Simulation summary

PBE+D3(BJ) predicts that Ga2SeS in P63mc (+1.5% biaxial strain in the (0001) plane, other dimensions held) (remark: without LO-TO splitting) has an ω_max(Γ) of 325 1/cm. In the lab, unstrained GaSe0.5S0.5 (alloy, layered hexagonal, P63/mmc) shows a highest zone-centre phonon of 340 cm⁻¹ (Raman spectroscopy). rev-vdW-DF2 gives silicon ditelluride (SiTe2) in Ibam (remark: without LO-TO splitting) an ω_max(Γ) of 386 1/cm. rigid-ion Morse (force field) predicts that TiSiO4 in C2 (remark: without LO-TO splitting) has an ω_max(Γ) of 1066 1/cm. MACE-MPA-0 (machine-learned potential) predicts that SrTi3O6 in R32 (remark: without LO-TO splitting) has an ω_max(Γ) of 644 1/cm. PET-OMat-S (machine-learned potential) predicts that ordered MgS0.5Se0.5 in R-3m ((11-20) biaxial strain, ε = +1.2%) (remark: without LO-TO splitting) has an ω_max(Γ) of 333 1/cm. PET-OMAD-S (machine-learned potential) gives NiSe in P42/mmc (remark: without LO-TO splitting) an ω_max(Γ) of 319 1/cm. MACE-MPA-0 (machine-learned potential) predicts that a sheet of NbCoTe2 (niobium cobalt telluride) (biaxially strained in plane by +2%) (remark: without LO-TO splitting) has an ω_max(Γ) of 244 1/cm. DFT (r2SCAN) predicts that Cd3Hg2S3Se2 in R3m (-1.5% biaxial strain in the (0001) plane) (remark: without LO-TO splitting) has an ω_max(Γ) of 291 1/cm. rev-vdW-DF2 gives ordered ZrS0.5Se1.5 in P3m1 (remark: without LO-TO splitting) an ω_max(Γ) of 309 1/cm. MACE-MPA-0 (machine-learned potential) predicts that Ba2TiTaO6 (barium titanium tantalum oxide) in P4/mmm (remark: without LO-TO splitting) has an ω_max(Γ) of 485 1/cm. RPBE gives WGe2 in I4/mmm (remark: without LO-TO splitting) an ω_max(Γ) of 260 1/cm. DFT (r2SCAN) predicts that Ba2ZrTiO6 in Fm-3m (-1% biaxial strain in the (001) plane) (remark: without LO-TO splitting) has an ω_max(Γ) of 798 1/cm. PET-MAD-S 1.6 (machine-learned potential) predicts that ordered SnS0.2Te0.8 in I4/mmm (remark: without LO-TO splitting) has an ω_max(Γ) of 151 1/cm. r²SCAN+D3(BJ)-ATM predicts that AlNbO4 in Pbcn (remark: without LO-TO splitting) has an ω_max(Γ) of 863 1/cm. SevenNet-0 (machine-learned potential) predicts that intermetallic ThAu2 in P6/mmm (at 4.5 gigapascals) (remark: without LO-TO splitting) has an ω_max(Γ) of 129 1/cm. rVV10 predicts that SnZnS2 (tin zinc sulfide) in P-6m2 (remark: without LO-TO splitting) has an ω_max(Γ) of 345 1/cm.